DFT results

formula  symmetry  system  functional  remark  result  experimental value
Zr3C2(0001) surface  R-3c, No. 167  t_film = 5.4 Å  DFT-PBE  -  work function 4.09 eV  -
Sb3GaS4Te2  -  two-dimensional crystal  DFT-HSE06  doubtful  electron affinity 4.20 eV  -
Y3In2Ga3N8  Cm  -  DFT-PBEsol  -  mean distance from Ga to its 5 nearest neighbours 2.180 Å  -
Ga2InPAs2(100) surface  I-4m2, No. 119  t_film = 8.1 Å  DFT-PBEsol  -  mean distance to the nearest neighbour 2.431 Å; distance between the film's outermost nuclei 6.741 Å; shortest distance between two atoms 2.334 Å  -
GaAlPAs  P3m1  S substituting for As, 1 in 9  DFT-r2SCAN  -  lattice constant a 3.916 Å; lattice constant c 6.473 Å; mean distance from the doped site to its 4 nearest neighbours 2.449 Å; change in volume per atom -0.339 %  -
zinc-blende boron phosphide(110) surface  F-43m, No. 216  t_film = 14.4 Å  DFT-PBE  -  ionization potential 5.30 eV  -
η-AuSn4  Ccce  (001) surface, 6.6 Å film  PW91  doubtful: it includes the strain energy of another functional's geometry  surface energy 0.48 J/m²  -
ZnO (zinc(II) oxide)  -  (10-10) facet, t_film = 14.0 Å  DFT-PBEsol  -  ionization potential 5.82 eV  ionisation energy 7.82 eV ((10-10) face)